Calculated properties

Compound  Space group  Case  experimental value  Theory  Remark  Result
L12 FePd3  -  spins alternating (001) planes  FePd3 (Cu3Au type (L1_2), Pm-3m): saturation moment per atom = 0.975 μB  LDA  -  magnetic moment 0.00 μ_B/atom
cubic V2Si2O7  Fd-3m  -  -  PBEsol  -  largest single-site spin moment (m_max) 1.896 μ_B
tetragonal BaSiN2  I-42d  -  BaSiN2 (Cmce): volume = 15.09 Å³/atom (150 K, diffraction)  r2SCAN  -  atomic volume 14.4 Å^3/atom
SiGe3  P3m1  +3% biaxial strain in the (0001) plane, other dimensions held  -  LDA  -  E_strained − E_unstrained 22.73 meV atom⁻¹; mean in-plane stress (negative in compression) 5.308 GPa
cubic Cs2LiBiCl6  Fm-3m  on the lattice of Cs2LiInCl6  -  PBEsol  -  bulk modulus K 35 GPa
tetragonal Li2InICl2  I-42m  -  -  MS2  doubtful: it includes the strain energy of another functional's geometry  formation enthalpy -1.36 eV/atom
Mn2AlB2 MAB phase  Cmmm  -  band gap = 0 eV (metallic, no gap)  r2SCAN  -  computed electronic band gap 0.00 eV
orthorhombic BaPrAlO4  Cmcm  -  -  r2SCAN  -  magnetic moment 0.29 μ_B/atom
trigonal W3VMn8  P3m1  -  -  PET-MAD-S 1.6 (machine-learned potential)  -  atomic volume 11.9 Å^3/atom
C4H10N2O4  P212121  -0.5% biaxial strain in the (001) plane  unstrained C4H10N2O4 (P212121): optical gap = 5.1 eV (single crystal, UV-vis absorbance and diffuse reflectance edge)  optB88-vdW  -  computed electronic band gap 4.77 eV
Ba2Sn3Ge  Imm2  -  -  LDA  -  computed electronic band gap 0.00 eV
orthorhombic Rb2Cu2STe  Amm2  -  -  DD-RSH-CAM  -  computed smallest direct gap 3.506 eV
CrSCl  P3m1  at 6 GPa  -  HSE06  -  magnetic moment 1.00 μ_B/atom
trigonal Hf6C  P-31m  -  -  HSE06  -  DOS within ~0.2 eV of E_F 0.384 states/eV per atom
trigonal Ga2AlPAs2  P3m1  at 3 GPa  -  PBEsol  -  atomic volume 21.1 Å^3/atom
monoclinic CaMg5Se6  C2/m  +1.6% biaxial strain in the (100) plane, other dimensions held  -  r2SCAN  -  directionally averaged hole effective mass (harmonic mean) 0.435 m₀; E_strained − E_unstrained 5.019 meV atom⁻¹; mean in-plane stress (negative in compression) 2.326 GPa
monoclinic C2H5N3O3  Cc  -  -  GW (G0W0@PBEsol)  -  computed smallest direct gap 6.231 eV
triclinic C14H14Cl2HgN2O  P-1  -  -  rVV10  -  effective mass of electrons 2.70 m₀
monoclinic In3GaPAs3  Cm  -2% biaxial strain in the (001) plane  -  GW (G0W0@r2SCAN)  -  computed smallest direct gap 0.675 eV
rhombohedral Hf5Ga2C3  R-3m  -  -  r2SCAN  -  atomic volume 15.4 Å^3/atom
orthorhombic VMnCoPt  Pmmm  -  -  BLYP  doubtful  formation enthalpy -0.33 eV/atom
rhombohedral MoAl5  R32  -  -  EAM (force field)  doubtful: it relaxed to a cell whose proportions differ from the given one's by over 8%  elastic stiffness coefficient c44 12.51 GPa; polycrystalline Poisson's ratio ν (Hill average) 0.370; longitudinal sound speed in the polycrystalline material 5.156 km s⁻¹; transverse sound velocity v_t of the polycrystalline aggregate 2.341 km s⁻¹; Debye temperature derived from elastic moduli 304.5 K
orthorhombic Ti5CrMn6  Immm  -  -  r2SCAN  -  atomic volume 12.6 Å^3/atom
CrAu4  C2/m  -  -  PBEsol  -  computed electronic band gap 0.00 eV